DFT results

r²SCAN predicts that rhombohedral Cd5Zn3Se4Te4 [R3m, No. 160] has a computed E_gap of 0.44 eV.

HSE06 gives cubic ZrCu2Hg [Fm-3m, No. 225] a computed E_gap of 0.00 eV.

HSE06 gives rhombohedral LiAlSe2 [R-3m, No. 166] a computed E_gap of 2.32 eV. When LiAlSe2 (Pna21) is measured, the band gap is 3.6 eV (powder, optical band gap).

PBEsol+SOC gives cubic Rb2TeBr6 a computed E_gap of 1.80 eV. Experiment gives it an optical gap of 2.07 eV (powder, UV-visible absorption edge).

HISS predicts that monoclinic YNbO4 [P2/c, No. 13] (uniaxial strain ε = -1.2% along [100]) has a computed E_gap of 5.91 eV. Experiment gives unstrained YNbO4 (C2/c) an optical gap of 4.4 eV (luminescence excitation spectrum).

optPBE-vdW predicts that tetragonal VTa [P4/nmm, No. 129] (in the VW lattice) has a computed E_gap of 0.00 eV.

HSE06 gives tetragonal Zn4NiAu [P4/mmm, No. 123] a computed E_gap of 0.00 eV.

HISS predicts that LaAuO2 [R-3m] has a computed E_gap of 4.09 eV.

AM05 gives RbCd2BO3Br2 [R32] a computed E_gap of 2.67 eV.

GGA-PBEsol predicts that hexagonal Al3N2As [P6_3mc, No. 186] (in the Ga3N2As lattice) has a computed E_gap of 0.00 eV.

HSE06 predicts that trigonal VSi4C5 [P3m1, No. 156] has a computed E_gap of 0.00 eV.

HSEsol gives CoPdCu2N [P4/mmm] (-4.5% biaxial strain in the (001) plane) a computed E_gap of 0.00 eV.

GGA-PBEsol predicts that orthorhombic MgCdSSe [Pmm2, No. 25] (+1.6% biaxial strain parallel to (010)) has a computed E_gap of 1.54 eV.

DD-r2SCANH gives orthorhombic KTlInTaSe4 [I222, No. 23] a computed E_gap of 2.82 eV.

HSE06 predicts that Cs2MoO2S2 [C2/c] (-2.4% biaxial strain in the (001) plane) has a computed E_gap of 3.13 eV.

HSE06 predicts that tetragonal K2TlTaSe4 [I-42m, No. 121] has a computed E_gap of 2.98 eV.

r²SCAN predicts that monoclinic ScAlN2 [C2/m, No. 12] has a computed E_gap of 1.86 eV.

GGA-PBEsol gives AgTaO3 [C2/m] (+0.8% biaxial strain in the (010) plane) a computed E_gap of 1.80 eV.

GW (G₀W₀@PBEsol) predicts that trigonal MgZn5Te6 [P3m1, No. 156] (+1.6% biaxial strain in (10-10), no Poisson relaxation) has a computed E_gap of 1.99 eV.

vdW-DF-cx gives hexagonal Ag5Sn [P-62m, No. 189] (-2% biaxial strain parallel to (0001)) a computed E_gap of 0.00 eV.

HSE06 gives rhombohedral MgTe [R3m, No. 160] (-0.5% biaxial strain parallel to (0001)) a computed E_gap of 3.30 eV. When unstrained MgTe (phase not stated) is measured, the band gap is 3.5 eV (approximate value).

SOGGA predicts that SrCd2F6 [P-31m] has a computed E_gap of 3.97 eV.

HSE06 predicts that MgCd2Se3 [Cmc21] (-2% biaxial strain in the (001) plane) has a computed E_gap of 2.20 eV.

optB88-vdW predicts that K2InF5 [P4/mmm] has a computed E_gap of 4.53 eV.

HSE06 predicts that Li5PS [P4/mmm] has a computed E_gap of 2.15 eV.

HSE06 predicts that tetragonal V2Cr3 [I4/mmm, No. 139] (-1% biaxial strain parallel to (110)) has a computed E_gap of 0.00 eV.

vdW-DF3-opt1 gives rhombohedral Zr3Te4 [R-3m, No. 166] a computed E_gap of 0.00 eV.

LDA predicts that orthorhombic LiTlCl2 [Cmcm, No. 63] (+1.5% biaxial strain parallel to (010)) has a computed E_gap of 3.13 eV.

HSE06 gives tetragonal LaYNb2O8 [I-4, No. 82] a computed E_gap of 5.69 eV.

LDA gives trigonal Pd9Al2Sn [P-3m1, No. 164] a computed E_gap of 0.00 eV.

TPSSh gives tetragonal CuZn2AlSe4 [I-42m, No. 121] a computed E_gap of 1.89 eV.

HSE06+D3 predicts that monoclinic ScGaS3 [P2_1/m, No. 11] has a computed E_gap of 2.87 eV.